At the GW (G0W0@PBE) level, GaBNP [P3m1] shows a theoretical minimum direct energy gap of 1.325 eV. At the DFT (PBEsol) level, CaPbNb2O6 [Amm2] (uniaxial strain ε = -3% along [100]) shows a longest Ca bond length in the first coordination shell of 3.070 Å and an avg. transverse strain ε_T of 0.958 %. According to PW91, Co3Cu4Al [P3m1] has an electronic density of states near the Fermi level (within about 0.2 eV) of 0.586 states/eV per atom, a spin polarization near the Fermi level of -43.70 % and a maximum local spin moment of 1.657 μ_B. According to MACE-MPA-0 (machine-learned potential), KBiZr2O6 [C2/m] has a bulk elastic modulus of 87 GPa. According to DFT (PBEsol), a 2D form of SnO (uniaxial Δa/a_0 = +1.5%, with a the shortest lattice vector) has a hole conductivity effective mass (directional harmonic mean) of 3.810 m₀, a strain energy of -0.116 meV per atom and a 2D uniaxial stress σ (positive in tension) of -0.078 N/m. According to r2SCAN meta-GGA, LiNiO2 [Fd-3m] (remark: doubtful: it includes the strain energy of another functional's geometry) has a ΔE vs. R-3m order of 0.077 meV per atom. According to SCAN, TiCoAl2 [R-3m] (remark: doubtful: it includes the strain energy of another functional's geometry) has a ΔH_f of -0.21 eV atom⁻¹. According to DFT (PBE), Ge2ZrHfO6 [P4/mmm] (remark: doubtful) has a conduction-band effective mass of 0.29 m₀. According to SCAN, B2 TiPd [Pm-3m] has a mean atomic volume of 15.6 Å3/atom. When it is measured, the volume is 16.08 Å³/atom (diffraction). According to SevenNet-l3i5 (machine-learned potential), Zn3SeTe2 [I-4m2] (uniaxial strain ε = +2.4% along [001]) has a mean atomic volume of 27.7 Å3/atom. According to r2SCAN meta-GGA, ZrTa4C5 [C2/m] ((001) biaxial strain, ε = +1.6%) has a mean atomic volume of 11.7 Å3/atom. According to r2SCAN+rVV10, Pb3ZrTi2O9 [Cmmm] (at a pressure of 4 GPa) has a hole conductivity effective mass (directional harmonic mean) of 0.476 m₀. At the SevenNet-l3i5+D3(BJ) (machine-learned potential) level, LiBSiO4 [I-4] shows a mean atomic volume of 9.5 Å3/atom. Measurements on it find a volume of 9.29 Å³/atom (diffraction). According to DFT (PBEsol), InGaAl2O6 [Cm] has a theoretical bandgap of 2.79 eV. According to DFT (PBEsol), HFeSe2 [Pnnm] has a net spin moment of 0.21 μ_B/atom. At the DFT-LDA level, Mo4SSeTe6 [P3m1] ((0001) biaxial strain, ε = -0.8%) shows a strain energy of 1.901 meV per atom and a mean in-plane stress (negative in compression) of -1.552 GPa. According to SCAN, ZrPb3 [I4/mmm] (remark: doubtful) has a ⟨v_F⟩ of 5.744 10⁵ m/s. At the DFT (PBE) level, SrTiO3 [R3m] shows a theoretical minimum direct energy gap of 2.620 eV. In experiments on SrTiO3 (cubic perovskite, Pm-3m), the smallest direct gap is 3.77 eV (single crystal, 300 K, spectroscopic ellipsometry). According to DFT (PBEsol), In2AlAs3 [P3m1] (uniaxial strain ε = -1% along [1-100]) has a strain energy of 0.747 meV per atom and a longitudinal stress in uniaxial tension (+) or compression (−) of -0.818 GPa. At the PET-MAD-S 1.6 (machine-learned potential) level, Ge2Sb2Te5 [Cm] (-1.5% uniaxial strain along [001]) shows a strain energy of 1.411 meV per atom and a longitudinal stress in uniaxial tension (+) or compression (−) of -0.925 GPa. According to PBE0@PBE, ordered Hf0.25Zr0.75O2 [Pmm2] has a theoretical minimum direct energy gap of 6.955 eV. According to GLLB-SC, Hf2ZrGeO8 [Cm] has a theoretical bandgap of 4.64 eV. According to DFT-LDA, YAlO3 [R-3] (remark: doubtful) has a conduction-band effective mass of 2.00 m₀. At the DFT (PBEsol) level, CsP4F13 [I-4] (remark: doubtful) shows a lattice parameter a of 9.744 Å and a lattice parameter c of 6.799 Å. According to DFT (PBEsol), Ta5CN4 [R-3m] (at 4.5 GPa) has a volumetric change of -1.271 %. At the DFT (PBE) level, Mg2Pt2TlHgSi2 [P3m1] ((0001) biaxial strain, ε = +2.4%) (remark: doubtful) shows a strain energy of 10.14 meV per atom. At the GLLB-SC level, KSrCO3F [P-6m2] shows a theoretical minimum direct energy gap of 8.779 eV. When KSrCO3F (P-6m2) is measured, the optical gap is 6.36 eV (single crystal, UV transmission cut-off wavelength). According to HSE06 hybrid DFT, CrTaO4 [I41md] ((110) biaxial strain, ε = +2.4%) has a theoretical bandgap of 3.69 eV. Measurements on unstrained CrTaO4 (alloy, P42/mnm) find a band gap of 2.82 eV (UV-vis diffuse reflectance). At the DFT (PBEsol) level, MgPb [Pmma] ((001) biaxial strain, ε = +1.5%) (remark: doubtful) shows an electronic density of states near the Fermi level (within about 0.2 eV) of 0.403 states/eV per atom and a strain energy of 3.118 meV per atom. At the HSE06@PBE level, Sn3Ge3Si6N16 [P1] shows a theoretical bandgap of 4.04 eV. At the DFT-LDA level, ScN [P63mc] (cell parameters taken from InN) shows a theoretical minimum direct energy gap of 2.803 eV. Experimentally, unstrained ScN (rock-salt, Fm-3m) has a smallest direct gap of 2.1 eV. According to CHGNet 0.3.0 (machine-learned potential), cubic Co3O4 ((001) biaxial strain, ε = +4.5%) has a softest optical mode frequency at q = 0 (negative if unstable) of 100.6 cm-1.